Computed values

rev-vdW-DF2 run on CdSnO2 (space group Cm) finished: mean distance from the Cd site to its 2 nearest neighbours = 2.239 Å
DFT-LDA run on cubic SrF2 (space group Fm-3m), -1.5% biaxial strain in the (001) plane finished: energy relative to the unstrained cell = 3.238 meV/atom, mean in-plane stress, positive in tension = -2.315 GPa
DFT-LDA run on SnHfS2Se2 (space group P3m1), (0001)-plane biaxial strain: -1.2% finished: volume = 22.4 Å³/atom
WC run on TiSi3C4 (space group P3m1) (remark: doubtful: it includes the strain energy of another functional's geometry) finished: formation energy = -0.16 eV/atom
r2SCAN+D3(BJ) run on Pt4SSe4Te3 (space group Pm), +3.6% shear, axes [010] and [001] finished: energy relative to the unstrained cell = 2.671 meV/atom, shear stress = 1.084 GPa
PBE+D3(BJ) run on MoSSe (space group Cm), (100)-plane biaxial strain: +1% finished: mean electron effective mass = 0.69 m_e
DFT-LDA run on Ti4VCrC4 (space group C2/m) finished: lowest optical phonon at the zone centre (negative if imaginary) = 180.4 cm⁻¹
LAK run on CrSe (space group P63/mmc) finished: calculated band gap = 0.00 eV
DFT (PBE) run on Os4GeSi3 (space group R3) finished: mean electron effective mass = 1.69 m_e
DFT (PBE) run on Ni4TbSi (space group Cmmm), (001)-plane biaxial strain: -0.5% finished: density of states within about 0.2 eV of the Fermi level = 1.399 states/eV per atom, spin polarisation near the Fermi level = -56.74 %, largest spin moment on one atom = 5.801 μB, energy relative to the unstrained cell = 0.521 meV/atom, mean in-plane stress, positive in tension = -1.266 GPa
DFT (PBEsol) run on cubic BiAgCs2Br6 finished: lattice constant a = 11.19 Å, density = 5.038 g/cm³, mean distance to the nearest neighbour = 3.002 Å, shortest distance from Cs to its first shell of neighbours = 3.956 Å, longest distance from Cs to its first shell of neighbours = 3.956 Å; vs lab value: a = 11.278 Å (cubic double perovskite, 300 K, neutron powder diffraction)
DFT (PBE) run on InCuO2 (space group P4mm) finished: volume = 13.4 Å³/atom; vs lab value: InCuO2 (R-3m): volume = 13.60 Å³/atom (diffraction)